When NbV5 (P-3m1) is calculated with LDA+SOC, the density of states within about 0.2 eV of the Fermi level is 1.669 states/eV per atom.
We ran MACE-MPA-0 (machine-learned potential) on langasite-type Al3Ca3O14Si2Ta and found that its shear modulus (Hill average) is 43.17 GPa, its Young's modulus (Hill average) is 113.3 GPa, its elastic constant C11 is 142.7 GPa, its elastic constant C12 is 66.78 GPa, its elastic constant C13 is 71.20 GPa and its elastic constant C33 is 219.3 GPa.
We ran DFT-PBEsol on InNp2Rh2 (P4/mbm) and found that its volume is 19.9 Å³/atom.
We ran PET-OMat-S (machine-learned potential) on Rb2MoWCl12 (R-3m) (+4.5% biaxial strain in the (0001) plane) and found that its energy relative to the unstrained cell is 3.011 meV/atom and its mean in-plane stress, positive in tension is 0.283 GPa.
When Cu2In12LaSr (I4/mmm) is calculated with PET-OMAD-S (machine-learned potential), the lowest optical phonon at the zone centre (negative if imaginary) is -26.73 cm⁻¹.
When ordered InSb0.5As0.5 (P-6m2) is calculated with SevenNet-l3i5 (machine-learned potential), the energy of formation is 0.02 eV/atom.
When Ni3Sn (P6_3/mmc) (at 2 GPa) is calculated with PET-OMat-S (machine-learned potential), the volume is 12.8 Å³/atom. Measurements on Ni3Sn (P63/mmc) at ambient pressure find a volume of 12.89 Å³/atom (diffraction).
When ordered MgTe0.2Se0.8 (Immm) (+2% biaxial strain in the (100) plane, other dimensions held) is calculated with GW (G₀W₀@r2SCAN), the computed band gap is 1.89 eV.
We ran PBEsol+SOC on AlMn (Pm-3m) and found that its density of states within about 0.2 eV of the Fermi level is 1.054 states/eV per atom, its largest spin moment on one atom is 1.849 μB and its largest orbital moment on one atom, in size is 0.037 μB. In the lab, AlMn (τ, P4/mmm) shows an ordered moment of 1.94 μB (for Mn).
When C10F8 (P2_1/c) is calculated with r2SCAN+D3(BJ)-ATM, the volume is 12.1 Å³/atom. Measurements on C10F8 (P21/c) find a volume of 11.76 Å³/atom (100 K, diffraction).
When BaSb (Fm-3m) is calculated with DFT-PBEsol, the computed band gap is 0.00 eV.
We ran ωB97X on C6H6Ga2F2O4 (P-1) and found that its computed smallest direct gap is 9.759 eV.
We ran r2SCAN+rVV10 on O8PtSe2 (C2/m) and found that its hole mass (harmonic mean over directions) is 2.735 m_e, its shear modulus (Hill average) is 9.22 GPa, its Young's modulus (Hill average) is 24.70 GPa and its Poisson's ratio (Hill average) is 0.339.
When ClFYb (P4/nmm) is calculated with DFT-PBEsol (remark: doubtful: two programs disagree under PBEsol), the volume is 15.3 Å³/atom.
We ran hybrid DFT (HSE06) on Ag2CdSSe3Ti (Amm2) and found that its computed band gap is 1.07 eV.
When Fe4PtPd3 (P4/mmm) is calculated with hybrid DFT (HSE06) (remark: doubtful: it includes the strain energy of another functional's geometry), the energy of formation is -0.39 eV/atom.